Benchmark for AgCrSe2 (R3m)

Band gap
- calculated, r2SCANh: 1.32 eV
- calculated, DFT (LDA): 0.21 eV
- calculated, GW (G₀W₀@r2SCAN): 1.41 eV
- calculated, DFT-PBEsol: 0.27 eV
- calculated, DFT-r2SCAN: 0.83 eV
- calculated, PBE0: 1.56 eV
- calculated, G₀W₀@HSE06: 1.61 eV
- calculated, r2SCAN+rVV10: 0.81 eV
- calculated, DFT-HSE06: 1.25 eV
- calculated, PBE+rVV10L+U: 0.20 eV
- calculated, DFT-PBE: 0.35 eV
- measured: 0.5 eV (ordered layered phase, single crystal, optical conductivity from reflectivity)